Simulation summary

Within GGA-PBEsol, Sn$_2$PbSiO$_8$ in I$\bar{4}$m2, tetragonal is found to have a formation energy of -1.57 eV per atom.
Within GGA-PBEsol, Ta$_2$Se$_8$I in I422, tetragonal is found to have a theoretical bandgap energy of 0.00 eV. Measurements on Ta2Se8I (I422) find an optical gap of 0.25 eV (charge density wave state, full gap 2Delta, optical conductivity).
SrPbTi$_2$S$_6$ in P4/mmm, tetragonal was studied in PET-MAD-S 1.6 (machine-learned potential), where its lowest Γ-point phonon frequency excluding acoustic modes (imaginary reported as negative) equals -116.3 cm^-1.
ordered Mg$_{0.25}$Cd$_{0.25}$Hg$_{0.5}$S in Pmm2, orthorhombic was studied in GGA-PBEsol, where its formation energy equals -0.69 eV per atom.
Within PET-OMat-S (machine-learned potential), ordered CdS$_{0.25}$Se$_{0.5}$Te$_{0.25}$ in P3m1, trigonal is found to have an incompressibility of 43 GPa.
cubic LaAlO$_3$ in Pm$\bar{3}$m, cubic ((001) biaxial strain, ε = +1.6%) was studied in GGA-PBE (remark: doubtful), where its hole conductivity effective mass (directional harmonic mean) equals 0.931 m_e.
WFe in Cmmm was studied in TPSS, where its electronic DOS in a window of about ±0.4 eV centered on the Fermi energy equals 0.754 states/eV per atom and its maximum atom-resolved spin moment equals 1.960 μ_B.
Mg3Zn3SSe5 in Cm was studied in DFT-LDA, where its hole conductivity effective mass (directional harmonic mean) equals 0.354 m_e.
α-quartz GeO2 in P3221 was studied in CHGNet 0.3.0 (machine-learned potential), where its cell volume per atom equals 14.4 Å³/atom. Experiment gives it a volume of 13.53 Å³/atom (diffraction).
ScIn$_2$AlO$_6$ in Cm, monoclinic (-0.5% [100] uniaxial strain) was studied in GGA-PBE (remark: doubtful), where its hole conductivity effective mass (directional harmonic mean) equals 2.549 m_e.
Within WC, HfPdAl in F$\bar{4}$3m, cubic (fixed HfAuAl cell) is found to have an electronic DOS in a window of about ±0.2 eV centered on the Fermi energy of 1.779 states/eV per atom and an average electron speed at the Fermi level of 1.523 10⁵ m/s.
Within rev-vdW-DF2, TaMo3S5Se3 in P3m1 (+3% biaxial strain in the (0001) plane, other dimensions held) is found to have a magnetic moment of 0.03 μB per atom.
Within optB88-vdW, WSnTe$_4$ in P3m1, trigonal is found to have a theoretical bandgap energy of 0.00 eV.
K$_2$AgTaS$_4$ in Fddd, orthorhombic was studied in HSE06@PBE, where its theoretical smallest direct gap equals 3.629 eV.
Sr$_3$CuFe$_2$O$_6$ in P4/mmm, tetragonal was studied in r²SCAN+rVV10, where its cell volume per atom equals 13.4 Å³/atom.
Within GGA-PBE, Ba$_3$SnNb$_2$O$_9$ in P$\bar{3}$m1, trigonal is found to have a hole conductivity effective mass (directional harmonic mean) of 0.494 m_e.
Pb2HfTiO6 in Fm-3m (+2% biaxial strain in the (001) plane) was studied in r²SCANh, where its theoretical bandgap energy equals 3.46 eV.
Na$_2$PtO$_2$ in Immm, orthorhombic ((001) biaxial strain, ε = +1.2%) was studied in TPSS, where its theoretical bandgap energy equals 1.48 eV.
Within GGA-PBEsol, In3GaSb4 in P3m1 (+1.5% biaxial strain in the (0001) plane) (remark: doubtful) is found to have an electronic DOS in a window of about ±0.2 eV centered on the Fermi energy of 0.037 states/eV per atom.
TaTe$_2$ in R$\bar{3}$m, rhombohedral (-1.5% [11$\bar{2}$0] uniaxial strain) was studied in DFT-LDA (remark: without LO-TO splitting), where its highest phonon wavenumber at q = 0 (without LO–TO splitting) equals 221 cm^-1.
KScZr$_2$O$_6$ in P4/mmm, tetragonal was studied in r2SCAN meta-GGA, where its mass density equals 4.462 g cm⁻³, its ⟨d$_{NN}$⟩ equals 2.184 Å, its length of lattice vector a equals 4.054 Å, its cell length c equals 8.209 Å and its avg. NN distance at the Zr site (6 neighbors) equals 2.058 Å.
seifertite (SiO$_2$) in Pbcn, orthorhombic was studied in PBE+D3, where its theoretical bandgap energy equals 5.05 eV. Measurements on SiO2 (phase not stated) find a band gap of 8.8 eV.
CdSnO3 in C2/m was studied in GGA-PBEsol, where its formation energy equals -1.42 eV per atom.
YCoGa in Pnma was studied in GGA-PBE, where its length of lattice vector a equals 7.057 Å, its unit-cell edge length b equals 4.409 Å and its cell length c equals 6.883 Å.